Simulation summary

| compound | space group | system | method | result | lab value |
|---|---|---|---|---|---|
| SrRuIr₂Ga₄ | R3̄m | point defect Ba_Sr, 1/4 substitution | r2SCAN | a-axis lattice constant 4.219 Å; unit-cell parameter c 27.93 Å; average distance from the dopant site to its 6 nearest neighbors 3.263 Å; change in average atomic volume 1.531 % | - |
| NiAs-type PtSn | - | point defect Fe_Sn, 1/16 substitution | PBEsol | a-axis lattice constant 4.102 Å; unit-cell parameter c 5.439 Å; average distance from the dopant site to its 6 nearest neighbors 2.667 Å; change in average atomic volume -1.057 % | - |
| W₂Ru₃Ir₃ | Pm | point defect Ag_Ir (site 3 of 3), 1/12 substitution | r2SCAN | a-axis lattice constant 5.469 Å; lattice parameter b 4.377 Å; unit-cell parameter c 5.486 Å; average distance from the dopant site to its 12 nearest neighbors 2.756 Å; change in average atomic volume 0.474 % | - |
| Cd₃HgS₃Te | Pmm2 | point defect Cl_S (site 2 of 3), 8.33% Cl doping | r2SCAN | a-axis lattice constant 4.354 Å; lattice parameter b 4.336 Å; unit-cell parameter c 12.04 Å; average distance from the dopant site to its 4 nearest neighbors 2.977 Å; change in average atomic volume 2.463 % | - |
| Ga₃Al₅P₆As₂ | Pm | - | r2SCAN | a-axis lattice constant 9.550 Å; lattice parameter b 3.902 Å; unit-cell parameter c 9.553 Å | - |
| Sc₃SiC | Pm3̄m | - | r2SCAN | a-axis lattice constant 4.419 Å | - |
| V2WMoSi8 | P2/m | - | r2SCAN | a-axis lattice constant 6.311 Å; lattice parameter b 3.174 Å; unit-cell parameter c 8.395 Å | - |
| Ru₄Cu₃Al₇ | P4/mmm | point defect Ga_Al (site 3 of 4), 14.3% Ga doping | r2SCAN | a-axis lattice constant 3.052 Å; unit-cell parameter c 19.82 Å; average distance from the dopant site to its 14 nearest neighbors 2.752 Å; change in average atomic volume 0.232 % | - |
| WMoS₂Se₂ | P6̄m2 | point defect Cl_S, 1/8 substitution | r²SCAN+D3(BJ) | a-axis lattice constant 3.249 Å; unit-cell parameter c 12.67 Å; average distance from the dopant site to its 3 nearest neighbors 2.532 Å; change in average atomic volume 0.853 % | - |
| In₂GaAl₃Sb₆ | Pmm2 | point defect Ge_Al (site 1 of 2), 1/6 substitution | r2SCAN | a-axis lattice constant 4.462 Å; lattice parameter b 13.42 Å; unit-cell parameter c 6.297 Å; average distance from the dopant site to its 4 nearest neighbors 2.748 Å; change in average atomic volume 0.915 % | - |
| Mg₂Rh₅GaB₂ | P4/mbm | point defect In_Ga, 1/4 substitution | r2SCAN | a-axis lattice constant 9.391 Å; unit-cell parameter c 2.921 Å; average distance from the dopant site to its 8 nearest neighbors 2.650 Å; change in average atomic volume 1.604 % | - |
| wurtzite GaAs | - | point defect Hg_Ga, 1/18 substitution | r2SCAN | a-axis lattice constant 4.002 Å; unit-cell parameter c 6.633 Å; average distance from the dopant site to its 4 nearest neighbors 2.589 Å; change in average atomic volume 1.099 % | - |
| β-InSe | P63/mmc | Ti substituting for In, 1 in 16 | r²SCAN+D3(BJ) | a-axis lattice constant 4.015 Å; unit-cell parameter c 16.95 Å; average distance from the dopant site to its 4 nearest neighbors 2.564 Å; change in average atomic volume -0.798 % | - |
| TiTaAlC | P6̄m2 | vanadium incorporated on the titanium sublattice, 1/8 substitution | r2SCAN | a-axis lattice constant 3.048 Å; unit-cell parameter c 13.81 Å; average distance from the dopant site to its 3 nearest neighbors 2.038 Å; change in average atomic volume -0.811 % | - |
| FeCo₃Al₂ | P4/mmm | point defect Ni_Co (8-fold site), 1/12 substitution | PBEsol | a-axis lattice constant 2.831 Å; unit-cell parameter c 8.437 Å; average distance from the dopant site to its 8 nearest neighbors 2.467 Å; change in average atomic volume 0.420 % | - |
| laitakarite (Bi₄Se₃) | - | point defect Fe_Bi (3-fold site), 25% Fe doping | r²SCAN+rVV10 | a-axis lattice constant 3.834 Å; unit-cell parameter c 42.20 Å; average distance from the dopant site to its 3 nearest neighbors 2.510 Å; change in average atomic volume -16.37 % | - |
| YAgAl | P31m | Pb substituting for Ag (next to 6 Al and 3 Y), 1 in 9 | r2SCAN | a-axis lattice constant 7.355 Å; unit-cell parameter c 4.172 Å; average distance from the dopant site to its 9 nearest neighbors 2.966 Å; change in average atomic volume 2.117 % | - |
| BaBiO₃ | R3 | - | PBEsol | a-axis lattice constant 6.099 Å; unit-cell parameter c 16.67 Å | - |
| In₃Se₂S | C2/m | - | r²SCAN+D3(BJ) | a-axis lattice constant 11.63 Å; lattice parameter b 4.046 Å; unit-cell parameter c 14.12 Å | - |
| Pd₃Se₄ | R3̄m | - | r²SCAN+D3(BJ) | a-axis lattice constant 3.746 Å; unit-cell parameter c 33.49 Å | - |
| AgInPtO₄ | Imma | point defect Ge_In, 1/4 substitution | r2SCAN | a-axis lattice constant 6.357 Å; lattice parameter b 6.433 Å; unit-cell parameter c 9.013 Å; average distance from the dopant site to its 6 nearest neighbors 1.930 Å; change in average atomic volume -2.507 % | - |
| PtIn₅ | P2₁/m | - | r2SCAN | a-axis lattice constant 4.229 Å; lattice parameter b 8.424 Å; unit-cell parameter c 7.954 Å; theoretical density 9.052 g/cc; average distance from each atom to its closest neighbor 2.843 Å; conventional unit-cell parameter β 95.10 ° | - |
| ZnN2O6 | Pa-3 | Ge substituting for N, 1 in 8 | r2SCAN | a-axis lattice constant 7.594 Å; average distance from the dopant site to its 3 nearest neighbors 1.688 Å; change in average atomic volume 4.191 % | - |
| Ta3Sn | Pm-3n | - | r2SCAN | a-axis lattice constant 5.295 Å | a = 5.278 Å (X-ray diffraction) |